Simulation summary

At the r2SCAN+U+rVV10 level, Fe2O3 (C2/m) shows a G of 65 GPa and a modulus of elasticity of 174 GPa. Experimentally, Fe2O3 (R-3c) has a Young's modulus of 228 GPa (298 K). Experimentally, Fe2O3 (hematite, R-3c) has a shear modulus of 92.8 GPa (isotropic mean value for mineral).
At the r²SCAN level, Cd2Na2OTe2 (P63/mmc) shows a formation enthalpy of -0.97 eV per atom.
At the the RPA on formation and cohesion (on r2SCAN's orbitals) level, B3O3N (Cm) shows a RPA energy of formation ΔE_f of -2.15 eV per atom and a RPA cohesive energy of 6.28 eV per atom.
According to r²SCAN, the (001) surface of Co2CuAl3 (P4/mmm) has a surface energy of 1.76 J/m2.